1. Ga2PCl [P-6m2]: HSE06@PBE calculated min. direct gap 1.530 eV
2. InScAl2N4 [Cm]: vdW-DF2 calculated min. direct gap 2.150 eV
3. GeF2 [Pnma], -0.75% biaxial strain in the (001) plane: PBE+D3(BJ) calculated min. direct gap 4.373 eV
4. YInTe2Cl2, nanosheet: HSE06@PBE calculated min. direct gap 2.681 eV
5. ordered MoS1.5Se0.5, nanosheet, in-plane ε_xx = ε_yy = +2%: GFN1-xTB (tight binding) calculated min. direct gap 1.184 eV
6. ordered Mg0.5Cd0.25Zn0.25S [P3m1, no. 156], at the lattice parameters of Mg2CdZnSe4: PBE0@PBE calculated min. direct gap 3.306 eV
7. BiAgO2 [P6_3/mmc, no. 194]: DFT (r2SCAN) calculated min. direct gap 1.957 eV
8. trigonal K1.5Na0.5SeO4, +3% [1-100] uniaxial strain: rVV10 calculated min. direct gap 3.748 eV
9. Rb6AuCuO2 [P-6m2, no. 187], at the lattice parameters of Cs6AuCuO2: r2SCAN0 calculated min. direct gap 2.927 eV
10. SrPbTi2O6 [I4mm], -2.25% uniaxial strain along [001]: HSE03 calculated min. direct gap 3.196 eV
11. ordered AlP0.5As0.5 [P3m1, no. 156], -3% [0001] uniaxial strain: DFT (PBE) calculated min. direct gap 1.600 eV
12. WCr2Si6 [C222, no. 21], biaxial ε_∥ = +2%, (001) plane: WC (remark: doubtful: the gap is so narrow that the bands may be crossed or inverted) calculated min. direct gap 0.294 eV
13. ordered CsPbCl1.5Br1.5 [P-4m2, no. 115]: PBEsol+D3 calculated min. direct gap 1.615 eV; vs observed: CsPbCl1.5Br1.5 (alloy, Pnma): band gap = 2.72 eV
14. ordered YIn0.5Ga0.5O3 [R3, no. 146], at the lattice parameters of Sc2InGaO6: DFT (PBE) calculated min. direct gap 3.775 eV
15. orthorhombic perovskite BaTiO3: hybrid DFT (HSE06) calculated min. direct gap 4.348 eV; vs observed: BaTiO3 (P4mm): smallest direct gap = 3.05 eV (298 K, optical absorption)
16. Al6PAs2Sb3 [P3m1, no. 156], ε_biax = +2.25% in the (0001) plane, all other strains zero: DFT (PBEsol) calculated min. direct gap 0.344 eV
17. zinc-blende CdS [F-43m, no. 216]: GW (G0W0@PBE) calculated min. direct gap 1.777 eV; vs observed: band gap = 2.42 eV (sphalerite, 298 K)
18. GeS, nanosheet, in-plane ε_xx = ε_yy = -2.4%: GLLB-SC calculated min. direct gap 2.833 eV
19. BaHfO2S [P4/mmm, no. 123]: GW (G0W0@PBEsol) calculated min. direct gap 3.552 eV
20. HfTi3O8 [R-3m]: DFT (PBEsol) calculated min. direct gap 1.569 eV
21. ordered AlP0.5Sb0.5 [R3m, no. 160], biaxial ε_∥ = -1.5%, (10-10) plane: DFT-LDA calculated min. direct gap 0.369 eV
22. Ba2AlTaO6 [P4/mmm, no. 123], shear strain of +5.4% between the [100] and [001] directions: HSE06@PBE calculated min. direct gap 3.054 eV
23. SrCaZr2O6 [P4/mmm]: DFT (PBEsol) calculated min. direct gap 3.378 eV
24. ordered AlTe0.5Se0.5, nanosheet, in-plane ε_xx = ε_yy = +2%: PBE0@PBE calculated min. direct gap 3.090 eV